Computed values

Calculations on ZrSeS (P-4m2) (+1% uniaxial strain along [100]) with PET-MAD-S 1.6 (machine-learned potential) yield a volume of 25.4 Å³/atom.
Calculations on CdZn7S6Se2 (P3m1) with DFT-PBEsol yield a volume of 20.7 Å³/atom.
With DFT (r2SCAN), we obtain for Ca<sub>2</sub>BO<sub>3</sub>F (R-3c) a volume of 22.1 Å³/atom.
Calculations on RbKAgAs (P2<sub>1</sub>/m) with DFT-PBEsol yield a volume of 30.4 Å³/atom.
With DFT (r2SCAN), we obtain for V<sub>4</sub>N (Pm-3m) ((110) in-plane biaxial strain of -1%) a volume of 12.0 Å³/atom.
Calculations on Zr3TiSb4 (P-3m1) with DFT (r2SCAN) yield a volume of 24.2 Å³/atom.
With hybrid DFT (HSE06), we obtain for LaYO<sub>3</sub> (P-6m2) ((0001) in-plane biaxial strain of -0.8%) a volume of 20.2 Å³/atom.
Calculations on ZrCu<sub>2</sub>Sb (P6<sub>3</sub>/mmc) with HSE12 yield a volume of 17.1 Å³/atom.
Experimentally, C6H5ClN2O2 (Pc) at ambient pressure has a volume of 11.31 Å³/atom (293 K, diffraction). With PET-MAD-S 1.6+D3(BJ) (machine-learned potential), we obtain for C6H5ClN2O2 (Pc) (at 2 GPa) a volume of 9.4 Å³/atom.
Calculations on Ti3S4SeTe (P3m1) (at 2 GPa) with r2SCAN+D3(BJ) yield a volume of 19.7 Å³/atom.
In the lab, C6H9N5Pd (P-1) at ambient pressure shows a volume of 10.02 Å³/atom (150 K, diffraction). Calculations on C6H9N5Pd (P-1) (at 8 GPa) with rVV10 yield a volume of 7.8 Å³/atom.
Calculations on Pt<sub>6</sub>GeSi<sub>2</sub> (Cmmm) with PET-OMAD-S (machine-learned potential) yield a volume of 15.6 Å³/atom.
Calculations on La<sub>4</sub>NiO<sub>8</sub> (Cmmm) (uniaxial strain ε = -1% along [001]) with DFT-PBEsol yield a volume of 13.4 Å³/atom.
With vdW-DF-C09, we obtain for Ti6IrBi (Pm-3) (at 6 GPa) a volume of 15.9 Å³/atom.
Experiment gives C12H12N2Te2 (P-1) a volume of 11.63 Å³/atom (93 K, diffraction). Calculations on C<sub>12</sub>H<sub>12</sub>N<sub>2</sub>Te<sub>2</sub> (P-1) with r2SCAN+D3(BJ) yield a volume of 11.3 Å³/atom.
Calculations on Mg<sub>3</sub>Hg<sub>2</sub>SeTe<sub>4</sub> (R3m) ((0001) in-plane biaxial strain of -1%) with DFT (r2SCAN) yield a volume of 32.6 Å³/atom.